Simulation summary

## Ag$_2$CdGeS$_3$Se [Cm, monoclinic]
DFT (PBEsol) results
remark: without LO-TO splitting
highest-frequency Γ mode without LO–TO splitting: 359 cm^-1

## In$_2$B$_2$PAs$_3$ [Cm, monoclinic], -1.5% isotropic strain within the (010) plane
r2SCAN+rVV10 results
remark: doubtful: the gap is so narrow that the bands may be crossed or inverted
theoretical bandgap energy: 0.1 eV

## CuCNS [P6$_3$mc, hexagonal], uniaxial ε_[1$\bar{1}$00] = -2.4%, ε$_⊥$ = 0
r2SCAN0 results
theoretical bandgap energy: 3.8 eV
expt.: unstrained CuCNS (P63mc): band gap 3.6 eV

## Mg2ZnO3 [I4/mmm], -0.5% biaxial strain in the (100) plane
DFT (LDA) results
remark: doubtful
harmonic mean of the directional hole effective masses: 0.803 mₑ

## monoclinic Zr₂NbWN₄ [C2/m]
DFT (PBEsol) results
V/N: 11 A^3/atom

## barium uranium chromium oxide (Ba$_2$UCrO$_6$) [P4/mmm, tetragonal], P4/mmm atomic arrangement with 33% mixed pairs
hybrid DFT (HSE06) results
remark: doubtful: it includes the strain energy of another functional's geometry
energy per atom referenced to the Fm$\bar{3}$m atomic arrangement: 63.87 meV/atom

## PdIn2SnO6 [R3]
hybrid DFT (HSE06) results
ΔH$_f$: -1.1 eV atom⁻¹

## C$_{14}$H$_{12}$O$_8$S$_4$ [P$\bar{1}$, triclinic], -2% isotropic strain within the (001) plane
HSE06+D3 results
theoretical bandgap energy: 1.6 eV

## magnesium nickel oxide (MgNi$_2$O$_3$) [Immm, orthorhombic]
rigid-ion Morse (force field) results
remark: not the ground state
V/N: 9 A^3/atom

## silver plutonium chloride (Ag$_2$PuCl$_6$) [C2/m, monoclinic]
v2-sregTM results
harmonic mean of the directional hole effective masses: 2.082 mₑ
highest spin magnetic moment among all atomic sites: 4.139 μ_B

## PdAuAg$_2$ intermetallic [P$\bar{3}$m1, trigonal]
TM results
ΔH$_f$: 0.4 eV atom⁻¹

## Co$_4$ZnGa$_3$ intermetallic [R$\bar{3}$m, rhombohedral]
DFT (r2SCAN) results
length of lattice vector a: 4.015 Å
c-axis lattice parameter: 19.68 Å
calculated density: 9.251 g/cm^3
⟨d$_{NN}$⟩: 2.441 Å

## Ta3Nb2Rh [P4/mmm], -1.5% biaxial strain in the (001) plane
DFT (PBEsol) results
density of electronic states g(E) within roughly 0.2 eV on either side of the Fermi level: 0.824 states/eV per atom
strain energy: 8.081 meV/atom
direction-averaged in-plane stress σ$_{ip}$ (positive for tension): -4.903 GPa

## Ag$_3$Al$_5$ intermetallic [Cm, monoclinic], +2% biaxial strain in (001), no Poisson relaxation
PET-MAD-S 1.6 (machine-learned potential) results
strain energy: 7.887 meV/atom
direction-averaged in-plane stress σ$_{ip}$ (positive for tension): 3.687 GPa

## SnCd$_2$S$_2$Se [I4mm, tetragonal]
MACE-MPA-0 (machine-learned potential) results
stiffness matrix element C44: 17.36 GPa
Poisson's ratio (Hill): 0.321
longitudinal sound speed in the polycrystalline material: 3.765 km s⁻¹
polycrystalline transverse sound velocity: 1.933 km s⁻¹
θ$_D$ from the mean sound velocity: 225.8 K

## niobium chromium selenide (NbCrSe$_5$) [P2$_1$/m, monoclinic]
HSE12s results
net spin moment: 0.4 μB/atom

## MgPd$_5$AlGa intermetallic [I4mm, tetragonal]
SCAN results
remark: doubtful: it includes the strain energy of another functional's geometry
ΔH$_f$: -0.8 eV atom⁻¹

## ordered Ti$_2$Mo$_{0.5}$W$_{0.5}$SeTe$_5$ [Cm, monoclinic]
DFT (r2SCAN) results
density of electronic states g(E) within roughly 0.4 eV on either side of the Fermi level: 0.695 states/eV per atom

## Ti$_6$C$_5$N [C2/m, monoclinic]
SevenNet-0 (machine-learned potential) results
remark: without LO-TO splitting
highest-frequency Γ mode without LO–TO splitting: 711 cm^-1

## orthorhombic tridymite (SiO2) [C2221], +2% uniaxial strain along [100], other dimensions held
WC results
electron band mass: 1.41 mₑ
expt.: SiO2 (amorphous): electron mass 0.5 m_e (film, tunnelling effective mass, thermally grown thin oxide, Fowler-Nordheim tunnelling)

## α-iron(III) oxide, at 2.5 GPa
vdW-DF-cx results
remark: doubtful: the result may owe much to the strain of another method's geometry
net spin moment: 0.4 μB/atom
expt.: Fe2O3 (α (hematite), R-3c) at ambient pressure: saturation moment per atom 0.002 μB (in a saturating field, along perpendicular to [111], weak ferromagnetic moment of canted antiferromagnet)

## TiAu2 [I4/mmm]
DFT (LDA) results
net spin moment: 0.0 μB/atom

## HfZr2Pt4Bi4 [Ama2]
DFT (LDA) results
theoretical bandgap energy: 0.3 eV

## NiIr5 [Cmmm], +2% biaxial strain in the (001) plane, other dimensions held
DFT (r2SCAN) results
⟨d$_{NN}$⟩: 2.692 Å
min. Ir–1NN distance: 2.684 Å
longest Ir bond length in the first coordination shell: 2.804 Å